1. KNbSe3 (R3m): mBJ theoretical smallest direct gap 0.940 eV
2. B3 aluminum phosphide, +1.2% biaxial strain in the (110) plane: PBE energy relative to the unstrained cell 3.139 meV/atom, mean in-plane stress, positive in tension 2.026 GPa
3. wurtzite zinc telluride: GW (G₀W₀@PBE) theoretical smallest direct gap 2.339 eV; vs expt.: ZnTe (P63mc): band gap = 2.3 eV (nanostructure, micro-photoluminescence of single nanowires at room temperature)
4. wurtzite zinc oxide, +0.75% uniaxial strain along [11-20]: PBEsol lowest optical phonon at the zone centre (negative if imaginary) 88.39 cm⁻¹
5. In2GaP3 (Imm2), +6.75% shear strain between [010] and [001]: LDA (remark: without LO-TO splitting) highest zone-center phonon frequency 375 cm-1
6. RbF (rubidium fluoride) (Fm-3m): HSE06@PBE theoretical band gap 8.1 eV; vs expt.: band gap = 10.0 eV (approximate value)
7. ZrTiGe2 (Cmmm): PBE volume 18 Å³/atom
8. β-indium monoselenide, -4.5% biaxial strain in the (0001) plane: PBE+D3(BJ) hole mass (harmonic mean over directions) 0.408 m_e, energy relative to the unstrained cell 31.61 meV/atom, mean in-plane stress, positive in tension -4.083 GPa; vs expt.: unstrained InSe (hexagonal): hole mass = 0.5 m_e (in the basal plane)
9. BaSr2Zr3O9 (P4/mmm): r2SCAN density 5.578 g/cm³, mean distance to the nearest neighbour 2.249 Å, lattice constant a 4.169 Å, lattice constant c 12.51 Å, mean distance from the Zr site to its 6 nearest neighbours 2.085 Å
10. NbWS2Te2, ultrathin sheet, -1% biaxial strain in its plane: MS2 density of states within about 0.2 eV of the Fermi level 0.676 states/eV per atom
11. Al3B5N8 (Pmm2), at 1 GPa: rev-vdW-DF2 longest distance from B to its first shell of neighbours 1.608 Å, change in volume -2.620 %
12. KGdIr2Se6 (P4/mmm), +2.4% biaxial strain in the (001) plane, other dimensions held: PBE mean distance to the nearest neighbour 2.695 Å, shortest distance from Se to its first shell of neighbours 2.398 Å, longest distance from Se to its first shell of neighbours 3.493 Å